Compound	Space group	System	Theory	Remark	Result	lab value
Ta3Se4S2	-	sheet	r2SCAN	-	vacuum work function 4.87 eV	-
rock-salt CaS	Fm-3m	at 0.5 GPa	PW91	-	m_e* 0.43 m_0	-
HfVNi2	#123	-	PBEsol	-	formation energy from the elements -0.20 eV atom⁻¹	-
Pb3SnO4	#6	-1% (001) biaxial strain	rev-vdW-DF2	doubtful	directional harmonic mean hole mass ⟨1/m_h*⟩⁻¹ 2.379 m_0	-
TiNi2AuZn2	#99	-1.6% (100) biaxial strain	WC	-	density of states within about 0.2 eV of the Fermi energy 0.719 states/eV per atom	-
SnSi5C4Ge2	P3m1	-	LDA	-	density of states within about 0.4 eV of the Fermi energy 0.154 states/eV per atom	-
Ag (elemental silver)	-	-	AM05	-	density of states within about 0.2 eV of the Fermi energy 0.262 states/eV per atom; mean Fermi velocity ⟨v_F⟩ 14.19 10⁵ m/s; G_VRH 35.19 GPa; Hill Young's modulus E_H 95.79 GPa; elastic modulus C11 139.4 GPa; elastic modulus C12 102.5 GPa	shear modulus 30.3 GPa (293 K, isotropic aggregate), Young's modulus 76 GPa (fcc), C11 124 GPa (fcc, 298 K), C12 90.7 GPa (fcc, single crystal, 298 K, adiabatic)
Pb4Hf2V2O13	#44	-	r2SCAN	-	magnetization M 0.00 μB/atom	-
SnGeSi2O8	#10	+1.5% (001) biaxial strain	rigid-ion Morse (force field)	-	strain energy per atom 5.935 meV atom⁻¹; half-trace of the in-plane stress tensor (compression negative) 6.636 GPa	-
SbAl3PAs3	Pm	-	PET-OMAD-S (machine-learned potential)	-	compression modulus 53 GPa	-
Au3Ag2In2Sb3	#12	-	PBE	-	density of states within about 0.2 eV of the Fermi energy 0.370 states/eV per atom	-
TaW4Ru3	#65	keeping the TaW4Mo3 lattice	r2SCAN	-	mean nearest-neighbour (NN) spacing 2.734 angstrom; ⟨d⟩ from the Ru site to its 8 NNs 2.748 angstrom	-
high quartz (silicon dioxide)	-	-	PBE	-	cell volume per atom 14.0 Å³/atom	volume 13.23 Å³/atom (diffraction)
H2CdO2	-	sheet, +1% biaxial strain in its plane	PBEsol	without LO-TO splitting	top zone-centre optical mode 3767 cm-1	-
Zn6SSe2Te3	P3m1	-	PBEsol	-	density 5.452 g/cm³; mean nearest-neighbour (NN) spacing 2.458 angstrom; lattice parameter a 4.108 angstrom; c-axis lattice parameter 20.11 angstrom; ⟨d⟩ from the Zn site to its 4 NNs 2.518 angstrom	-
ordered BiTe0.5Se0.5	#156	-	HSE06@PBE	doubtful: the k-points may have missed a band edge, or a crossing of bands	computed band-gap energy 0.42 eV	-
SiC (silicon carbide)	#119	-1% (001) biaxial strain	PBEsol	-	density of states within about 0.2 eV of the Fermi energy 0.197 states/eV per atom; half-trace of the in-plane stress tensor (compression negative) -3.046 GPa	-
Li2Nb4O11	#12	at a pressure of 3 GPa	PBE+D3(BJ)	doubtful	directional harmonic mean hole mass ⟨1/m_h*⟩⁻¹ 2.121 m_0	-
Pb4Zr2Sb2O13	#44	at a pressure of 9 GPa	r2SCAN	-	longest Zr–neighbour distance in the first coordination sphere 2.084 angstrom; ΔV/V_0 -5.487 %	-
V5FeO9F3	Amm2	-	PBE+U	-	max. atomic spin moment m_s 4.310 μ_B	-
ordered Hf0.5Zr0.5Se5	-	two-dimensional structure, biaxially strained in plane by -0.5%	vdW-DF-cx	-	vacuum work function 5.00 eV	-
CaAgAs	#194	keeping the SrAgAs lattice	r2SCAN	-	mean nearest-neighbour (NN) spacing 2.865 angstrom; ⟨d⟩ from the Ca site to its 12 NNs 3.354 angstrom	-
CrOCl (chromium(III) oxychloride)	-	two-dimensional structure	PBEsol	-	conduction band minimum below the vacuum level 4.90 eV	-
Cs2WF4Cl2	#123	-	PBE	-	cell volume per atom 24.2 Å³/atom	-
4H-zinc(II) selenide	#186	+3.6% (0001) biaxial strain	PBEsol	doubtful	mean high-frequency relative permittivity 7.602; directionally averaged long-wavelength refractive index 2.757	unstrained ZnSe (F-43m): electronic permittivity 5.7, refractive index 2.4 (mean value)
LiAlTe2 (lithium aluminum telluride)	#166	-	LDA	-	cell volume per atom 23.0 Å³/atom	-
SrPbPI	-	two-dimensional structure	PBEsol+D3	doubtful	VBM depth below vacuum 6.01 eV	-
Mo2Si5C7	#160	+2% (0001) biaxial strain	PBEsol	-	cell volume per atom 11.3 Å³/atom	-
FeOCl (ferric oxychloride)	#13	-	SCAN	-	magnetization M 0.00 μB/atom	-
CdCu5O6	Cm	-	revPBE+D3(BJ)	-	density of states within about 0.4 eV of the Fermi energy 0.893 states/eV per atom	-
ordered Sn0.5Si0.5O2	#20	-	SevenNet-0 (machine-learned potential)	-	cell volume per atom 17.8 Å³/atom	-
Ge2SiN4	P21/m	+2% uniaxial strain along [100]	PBEsol	-	computed smallest valence-to-conduction band gap at the same k-point 2.697 eV	-